Calculated properties

| Compound | Space group | Case | Functional | Remark | Result | experiment |
|---|---|---|---|---|---|---|
| MoSe2 (molybdenum diselenide) | - | nanosheet, on the lattice of MoS2 | PBEsol | - | minimum optical phonon frequency ω_min at the Γ point (imaginary modes negative) 169.8 cm-1 | - |
| RuB2 | Pmmn | - | PBEsol | - | minimum optical phonon frequency ω_min at the Γ point (imaginary modes negative) 137.2 cm-1 | - |
| trigonal BiGaPAs | P3m1, #156 | - | PBEsol | - | minimum optical phonon frequency ω_min at the Γ point (imaginary modes negative) 26.85 cm-1 | - |
| cubic Pd3ZnO4 | Pm-3n, #223 | - | SevenNet-0 (machine-learned potential) | - | minimum optical phonon frequency ω_min at the Γ point (imaginary modes negative) -301.3 cm-1 | - |
| orthorhombic Ta2O5 (tantalum pentoxide) | Cmmm, #65 | +3% uniaxial strain along [100] | PBEsol | - | minimum optical phonon frequency ω_min at the Γ point (imaginary modes negative) -84.51 cm-1 | - |
| cubic MoCo3 | Pm-3m, #221 | - | PBEsol | - | minimum optical phonon frequency ω_min at the Γ point (imaginary modes negative) 174.5 cm-1 | - |
| MoSSe | - | nanosheet, +2% biaxial strain in its plane | r2SCAN | - | minimum optical phonon frequency ω_min at the Γ point (imaginary modes negative) 126.4 cm-1 | - |
| monoclinic CuZn3O4 | Pm, #6 | - | MACE-MPA-0 (machine-learned potential) | - | minimum optical phonon frequency ω_min at the Γ point (imaginary modes negative) 73.17 cm-1 | - |
| TiTaAl6 | P4/mmm | - | EAM (force field) | - | minimum optical phonon frequency ω_min at the Γ point (imaginary modes negative) 86.16 cm-1 | - |
| MoCuCo2 | P4/mmm | - | PBE | - | minimum optical phonon frequency ω_min at the Γ point (imaginary modes negative) 156.6 cm-1 | - |
| ZrVN2 | P-6m2 | - | MACE-MPA-0 (machine-learned potential) | - | minimum optical phonon frequency ω_min at the Γ point (imaginary modes negative) 148.2 cm-1 | - |
| trigonal HgZnSeTe | P3m1, #156 | - | PET-OMat-S (machine-learned potential) | - | minimum optical phonon frequency ω_min at the Γ point (imaginary modes negative) 27.79 cm-1 | - |
| wurtzite boron phosphide | - | - | PBE | - | minimum optical phonon frequency ω_min at the Γ point (imaginary modes negative) 215.6 cm-1; average high-frequency dielectric constant 9.097 | BP (zinc-blende, F-43m): electronic permittivity 8.2 |
| w-BN | P63mc | - | PBE+D3(BJ)-ATM | - | minimum optical phonon frequency ω_min at the Γ point (imaginary modes negative) 473.2 cm-1; average high-frequency dielectric constant 4.611; n∞ (orientational average) 2.147; double refraction (ne − no) 0.037 | BN (hexagonal layered (hBN), P63/mmc): size of the birefringence 0.9 (single crystal, at 250 nm, optically negative, imaging spectroscopic ellipsometry); BN (phase not stated): refractive index 2.1 (long-wavelength electronic limit); BN (zincblende, F-43m): electronic permittivity 4.46 (300 K) |
| cubic HfSc3N4 | Pm-3m, #221 | +3% uniaxial strain along [001] | PBE | - | minimum optical phonon frequency ω_min at the Γ point (imaginary modes negative) 166.2 cm-1 | - |
| GeSe | - | sheet | MACE-MPA-0 (machine-learned potential) | doubtful: it relaxed to a cell whose proportions differ from the given one's by over 8% | minimum optical phonon frequency ω_min at the Γ point (imaginary modes negative) 68.29 cm-1 | - |